Simulation summary

Formula, Space group, System, Method, Remark, Result, measured
(100)-oriented anatase-type ZrO2 surface, -, 6.0 Å film, PBE, -, surface energy 0.89 J/m2, "ZrO2 (monoclinic, P21/c): mean surface energy = 3.4 J/m² (surface enthalpy, anhydrous surface, averaged over facets, calorimetry on nanoparticles)"
Ge5 Pb1 Si3 Sn1, #8, -, PBEsol, -, volume 24.3 Å³/atom, -
ordered K0.5Na0.5Ta0.5Nb0.5O3, #47, -, PBEsol, -, bulk modulus 199 GPa, -
C2 Si1 Ti1, #186, "Sb-on-Ti substitution, 25% Sb", r²SCAN, "doubtful: the moment doesn't fit the electron count, so bands are partly filled on this k-mesh", net spin moment of the cell 0.778 μB; largest spin moment on one atom 0.188 μB, -
(010)-oriented Ge1 Sb2 Sn1 Te5 surface, #8, 9.3 Å film, PBE, -, work function 4.66 eV, -
(11-20)-oriented CuPt-ordered In0.5Ga0.5P surface, -, 10.0 Å film, r²SCAN, -, electron affinity 4.13 eV, -
(010)-oriented ordered Ga0.5Al0.5As0.5P0.5 surface, #8, 17.7 Å film, r²SCAN+D4, -, electron affinity 4.23 eV, -
ZrGe2, Cmcm, "(001) surface, 7.5 Å film", PBEsol, -, work function 4.21 eV, -
cubic Laves phase NbCr2, -, "Ta-on-Nb substitution, 1 in 8", PET-OMat-S (machine-learned potential), -, substitution energy -0.27 eV, -
Ca2Pt3O8 (calcium platinum oxide), #166, "neutral Ca vacancy, 26-atom cell", PBE, -, mean outward shift of the defect site's first shell of neighbours 0.102 Å; largest shift of a host atom 0.157 Å, -
(100)-oriented Al2 As2 Ga1 P1 surface, #44, 7.9 Å film, PBEsol, -, surface energy 0.81 J/m2, -
Pt3NiSi4 (platinum nickel silicide), #11, -, r²SCAN, -, density of states within about 0.4 eV of the Fermi level 0.252 states/eV per atom, -
WRuSi, P31m, -, PBEsol, "doubtful: the average over energy may be far from the value at the Fermi level itself, and can even change the other way", density of states within about 0.4 eV of the Fermi level 0.836 states/eV per atom, -
ordered Cs0.75Rb0.25Br0.5I0.5, #166, "S-on-I substitution, 1 in 8", MACE-MPA-0+D3(BJ) (machine-learned potential), -, substitution energy 2.14 eV, -
RuNi, P4/mmm, "(110) surface, 16.5 Å film", PBE, -, surface energy 2.50 J/m2, -
(001)-oriented orthorhombic perovskite NaMgF3 surface, -, 10.7 Å film, r²SCAN, -, surface energy 0.79 J/m2, -
PbSnSTe, R3m, "(11-20) surface, 6.5 Å film", PW91, -, ionization energy 4.39 eV, -
thiospinel CuTi2S4, #227, -, PBE, -, density 3.800 g/cm³; mean distance to the nearest neighbour 2.311 Å; lattice constant a 10.02 Å; mean distance from Cu to its 4 nearest neighbours 2.253 Å, "a = 10.006 Å (293 K, diffraction)"
(110)-oriented zinc-blende NbN surface, -, 8.4 Å film, LDA, -, density of states within about 0.2 eV of the Fermi level 0.625 states/eV per atom, -
Al3 As2 P1, #119, "neutral P antisite on the Al site (next to 4 As), 30-atom cell", r²SCAN, -, mean outward shift of the defect site's first shell of neighbours 0.069 Å; largest shift of a host atom 0.069 Å, -
Li-Y compound Li2Y, #227, "neutral Li antisite on the Y site, 24-atom cell, Y-rich", r²SCAN, doubtful: it includes the strain energy of another functional's geometry, defect formation energy -0.35 eV, -
ordered In0.4Ga0.2Al0.4P, #160, -, PBE, -, lattice constant a 4.019 Å; lattice constant c 49.36 Å; density 3.667 g/cm³; mean distance to the nearest neighbour 2.417 Å; shortest distance between two atoms 2.368 Å, -
NbReSi, P31m, "neutral Re-on-Si antisite (6-fold site), 27-atom cell", optB88-vdW, -, density of states within about 0.4 eV of the Fermi level 0.581 states/eV per atom, -
CdI2-type NiO2, -, "neutral O vacancy, 27-atom cell, Ni-rich", PBE+D3(BJ), -, defect formation energy 0.59 eV, -
CaAl2C2 (calcium aluminum carbide), #10, "(110)-oriented surface, 10.0 Å film", PBEsol, -, work function 3.37 eV, -
InN (indium nitride), #216, "(110)-oriented surface, 7.1 Å film", HSEsol, -, calculated smallest direct gap 1.309 eV, "bulk InN (zincblende, F-43m): band gap = 0.61 eV (direct)"
In8P3As5, P2, "Sn substituting for In (site 5 of 5), 12.5% Sn", r²SCAN, -, lattice constant a 8.617 Å; lattice constant b 6.060 Å; lattice constant c 9.582 Å; mean distance from the doped site to its 4 nearest neighbours 2.689 Å; change in volume per atom 1.963 %, -
YAl2Sc4N7 (yttrium aluminum scandium nitride), #12, -, PBE, -, density 4.438 g/cm³; mean distance to the nearest neighbour 2.175 Å; lattice constant a 10.47 Å; lattice constant b 3.151 Å; lattice constant c 9.608 Å; β of the conventional cell 96.44 °, -
ZrN (zirconium nitride), #194, "(10-10)-oriented surface, 5.5 Å film", PBEsol, -, density of states within about 0.2 eV of the Fermi level 0.253 states/eV per atom, -
GeSe2, I-42d, "(110) surface, 12.8 Å film", LDA, -, electron affinity 4.93 eV, -
Fe3Co4Ni5, Pmm2, "Au substituting for Co (site 1 of 4), 25% Au", LDA, -, density of states within about 0.4 eV of the Fermi level 0.899 states/eV per atom; spin polarisation near the Fermi level -46.97 %; net spin moment of the cell 15.86 μB; largest spin moment on one atom 2.781 μB, -
Pt3PdSi4, Pm, "Co substituting for Pd, 1 in 4", PBE, -, density of states within about 0.4 eV of the Fermi level 0.271 states/eV per atom, -